First-principles data

In the lab, CsGaTe2 (C2/c) shows a volume of 38.40 Å³/atom (diffraction). When CsGaTe$_2$ (No. 15) is calculated with PET-MAD-S 1.6 (machine-learned potential), the V/N is 39.9 Å^3/atom.

We ran PBE+D3(BJ) on Mo2ReS6 (#8) and found that its V/N is 17.0 Å^3/atom.

When LaYAl2O6 (P4/mmm) (at 2.5 GPa) is calculated with PBE, the V/N is 10.6 Å^3/atom.

We ran r2SCAN on hafnium(IV) carbide (No. 186) and found that its V/N is 15.6 Å^3/atom.

When Ti$_3$C$_2$ (No. 160) is calculated with PBE, the V/N is 12.2 Å^3/atom.

Experimentally, PbS (Fm-3m) at ambient pressure has a volume of 26.15 Å³/atom (diffraction). When galena (lead sulphide) (at 3 GPa) is calculated with PET-OMAD-S (machine-learned potential), the V/N is 24.5 Å^3/atom.

When divanadium hydride (No. 12) is calculated with SevenNet-l3i5 (machine-learned potential), the V/N is 9.7 Å^3/atom.

When unstrained KNbO3 (P4mm) is measured, the volume is 12.98 Å³/atom (diffraction). When cubic potassium metaniobate (-2.25% biaxial strain in the (110) plane) is calculated with PBEsol, the V/N is 12.5 Å^3/atom.

In the lab, HfN (Fm-3m) shows a volume of 11.53 Å³/atom (diffraction). We ran PW91 on rock-salt hafnium(III) nitride (No. 225) and found that its V/N is 11.7 Å^3/atom.

When Ti$_2$ZrMoC$_4$ (No. 10) is calculated with PET-MAD-S 1.6 (machine-learned potential), the V/N is 10.9 Å^3/atom.

When WCu (P4/nmm) (+1.6% biaxial strain in the (100) plane) is calculated with PET-MAD-S 1.6 (machine-learned potential), the V/N is 14.3 Å^3/atom.

We ran SevenNet-0 (machine-learned potential) on In$_3$AlO$_6$ (No. 8) (remark: doubtful: it relaxed to a cell whose proportions differ from the given one's by over 8%) and found that its V/N is 12.9 Å^3/atom.

When Ba$_3$PBi (No. 187) is calculated with PBE, the V/N is 49.8 Å^3/atom.

When LaRu3GeSi (P6/mmm) is calculated with PBEsol, the V/N is 16.7 Å^3/atom.

We ran PBE on HfWO$_5$ (No. 6) (+1.5% uniaxial strain along [100]) and found that its V/N is 14.1 Å^3/atom.

Experimentally, CO2 (Pa-3) has a volume of 14.82 Å³/atom (150 K, diffraction). When CO2 (Fddd) is calculated with PBEsol, the V/N is 8.1 Å^3/atom.

In the lab, unstrained LaCuS2 (P21/c) shows a volume of 20.86 Å³/atom (diffraction). When LaCuS$_2$ (No. 14) (+1% uniaxial strain along [010]) is calculated with PBEsol, the V/N is 20.0 Å^3/atom.

We ran PBEsol on Mo4MnFeB4 (P4/m) (+3% biaxial strain in the (001) plane) and found that its V/N is 10.7 Å^3/atom.

We ran PBEsol on Sb4TeSe (P-3m1) (+1.5% uniaxial strain along [0001]) and found that its V/N is 28.9 Å^3/atom.

We ran PBE+D3(BJ) on MoSbBr (No. 187) and found that its V/N is 21.6 Å^3/atom.

When Zr$_3$Nb$_3$C$_4$ (No. 156) is calculated with PET-OMAD-S (machine-learned potential), the V/N is 14.3 Å^3/atom.

When unstrained GaInO3 (P63/mmc) is measured, the volume is 11.42 Å³/atom (diffraction). We ran r2SCAN on GaInO$_3$ (No. 155) (+1.5% uniaxial strain along [0001]) and found that its V/N is 11.3 Å^3/atom.

We ran PBEsol on CoRuGeSi (No. 99) (-2% biaxial strain in the (110) plane) and found that its V/N is 12.4 Å^3/atom.

When Ge3Bi2Se3Te3 (C2/m) is calculated with PBEsol, the V/N is 27.5 Å^3/atom.